Calculated properties

According to PET-OMat-S (machine-learned potential), Fe4C [Pm-3m] (in the unit cell of Fe4N) has an isotropic aggregate V_P of 5.685 km s⁻¹, a speed of sound (shear waves, polycrystal) of 2.393 km s⁻¹ and a θ_D from elastic constants of 364.3 K.

At the PBEsol level, Y6InGaC2 [Fm-3m] shows an isotropic aggregate V_P of 5.638 km s⁻¹, a speed of sound (shear waves, polycrystal) of 3.512 km s⁻¹ and a θ_D from elastic constants of 407.4 K.

At the PET-OMat-S (machine-learned potential) level, TaW [Pm-3m] shows an isotropic aggregate V_P of 4.276 km s⁻¹, a speed of sound (shear waves, polycrystal) of 1.928 km s⁻¹ and a θ_D from elastic constants of 251.3 K.

At the PBEsol level, BaHfS3 [Pm-3m] shows an isotropic aggregate V_P of 5.059 km s⁻¹, a speed of sound (shear waves, polycrystal) of 2.846 km s⁻¹ and a θ_D from elastic constants of 325.4 K.

At the SevenNet-l3i5 (machine-learned potential) level, L12 Pt3In [Pm-3m] shows an isotropic aggregate V_P of 3.875 km s⁻¹, a speed of sound (shear waves, polycrystal) of 1.696 km s⁻¹ and a θ_D from elastic constants of 223.3 K. In the lab, it shows a Debye temperature of 272 K (Cu3Au type, calorimetric, extrapolated to 0 K).

According to PBEsol, CuAl3 [Pm-3m] has an isotropic aggregate V_P of 6.143 km s⁻¹, a speed of sound (shear waves, polycrystal) of 3.114 km s⁻¹ and a θ_D from elastic constants of 424.1 K.

At the PET-OMat-S+D3(BJ) (machine-learned potential) level, Sr3NCl3 [Pm-3m] shows an isotropic aggregate V_P of 4.988 km s⁻¹, a speed of sound (shear waves, polycrystal) of 2.970 km s⁻¹ and a θ_D from elastic constants of 328.9 K.

At the SevenNet-0 (machine-learned potential) level, CsCl-type FeAl shows an isotropic aggregate V_P of 7.316 km s⁻¹, a speed of sound (shear waves, polycrystal) of 3.951 km s⁻¹ and a θ_D from elastic constants of 576.3 K.

According to MACE-MPA-0 (machine-learned potential), MgCdAl4O8 [F-43m] has an isotropic aggregate V_P of 7.992 km s⁻¹, a speed of sound (shear waves, polycrystal) of 4.161 km s⁻¹ and a θ_D from elastic constants of 637.3 K.

At the PBE level, Co2Au [I4/mmm] shows an isotropic aggregate V_P of 4.344 km s⁻¹, a speed of sound (shear waves, polycrystal) of 2.125 km s⁻¹ and a θ_D from elastic constants of 299.0 K.

According to PET-OMat-S (machine-learned potential), rock-salt GaN [Fm-3m] has an isotropic aggregate V_P of 7.341 km s⁻¹, a speed of sound (shear waves, polycrystal) of 4.291 km s⁻¹ and a θ_D from elastic constants of 662.7 K. When GaN (P63mc) is measured, the longitudinal speed of sound is 7.8 km/s (from the single-crystal elastic constants), the transverse speed of sound is 4.444 km/s (single crystal, average of measured single-crystal elastic constants) and the Debye temperature is 600 K (298 K).

At the EAM (force field) level, NiW3 [Fm-3m] shows an isotropic aggregate V_P of 4.842 km s⁻¹, a speed of sound (shear waves, polycrystal) of 2.640 km s⁻¹ and a θ_D from elastic constants of 354.7 K.

According to PET-MAD-S 1.6 (machine-learned potential), cubic HfO2 [Fm-3m] has an isotropic aggregate V_P of 6.262 km s⁻¹, a speed of sound (shear waves, polycrystal) of 3.288 km s⁻¹ and a θ_D from elastic constants of 496.0 K. Experiment gives HfO2 (P21/c) a Debye temperature of 484 K (polycrystal, from elastic constants, from sonic-resonance elastic moduli).

At the PBEsol level, ordered Si0.5Ge0.5 [P63/mmc] shows an isotropic aggregate V_P of 5.031 km s⁻¹, a speed of sound (shear waves, polycrystal) of 2.471 km s⁻¹ and a θ_D from elastic constants of 317.4 K.

According to SevenNet-0 (machine-learned potential), SrSnTi2O6 [Fm-3m] has an isotropic aggregate V_P of 7.293 km s⁻¹, a speed of sound (shear waves, polycrystal) of 4.064 km s⁻¹ and a θ_D from elastic constants of 583.8 K.

At the GFN1-xTB (tight binding) level, In2Ga2AlP5 [C2] (C2 order) shows an isotropic aggregate V_P of 5.444 km s⁻¹, a speed of sound (shear waves, polycrystal) of 2.895 km s⁻¹ and a θ_D from elastic constants of 336.3 K.

According to GFN1-xTB (tight binding), B3P2As [Cmc21] has an isotropic aggregate V_P of 9.450 km s⁻¹, a speed of sound (shear waves, polycrystal) of 5.962 km s⁻¹ and a θ_D from elastic constants of 845.3 K.

At the rev-vdW-DF2 level, cubic SrTaO3 shows an isotropic aggregate V_P of 6.208 km s⁻¹, a speed of sound (shear waves, polycrystal) of 3.319 km s⁻¹ and a θ_D from elastic constants of 468.3 K.

At the PBE level, B20 CoSi [P213] shows an isotropic aggregate V_P of 7.502 km s⁻¹, a speed of sound (shear waves, polycrystal) of 4.180 km s⁻¹ and a θ_D from elastic constants of 625.5 K. In experiments on CoSi (P213), the Debye temperature is 625 K (single crystal, from elastic constants, from measured low-temperature elastic constants).

At the PET-MAD-S 1.6+D3(BJ) (machine-learned potential) level, ordered NaI0.75Cl0.25 [Pm-3m] shows an isotropic aggregate V_P of 3.303 km s⁻¹, a speed of sound (shear waves, polycrystal) of 1.938 km s⁻¹ and a θ_D from elastic constants of 206.3 K.

At the LDA level, KF [Fm-3m] shows an isotropic aggregate V_P of 5.068 km s⁻¹, a speed of sound (shear waves, polycrystal) of 2.749 km s⁻¹ and a θ_D from elastic constants of 353.8 K. Experimentally, it has a longitudinal speed of sound of 4.641 km/s (298 K), a transverse speed of sound of 2.55 km/s (rock salt, polycrystal) and a Debye temperature of 335.9 K (from elastic constants, ultrasonic elastic constants at low temperature).

At the MACE-MPA-0 (machine-learned potential) level, CaGa5 [F-43m] shows an isotropic aggregate V_P of 3.095 km s⁻¹, a speed of sound (shear waves, polycrystal) of 1.189 km s⁻¹ and a θ_D from elastic constants of 147.1 K.

At the PBEsol level, rock-salt SnTe [Fm-3m] shows an isotropic aggregate V_P of 3.673 km s⁻¹, a speed of sound (shear waves, polycrystal) of 2.171 km s⁻¹ and a θ_D from elastic constants of 227.7 K. Experiment gives it a longitudinal speed of sound of 3005 m/s, or 3.005 km/s, a transverse speed of sound of 1838 m/s and a Debye temperature of 132 K (cubic).

According to PET-OMAD-S+D3(BJ) (machine-learned potential), ordered In0.5Ga0.5Sb [Ima2] has an isotropic aggregate V_P of 3.709 km s⁻¹, a speed of sound (shear waves, polycrystal) of 1.987 km s⁻¹ and a θ_D from elastic constants of 211.8 K.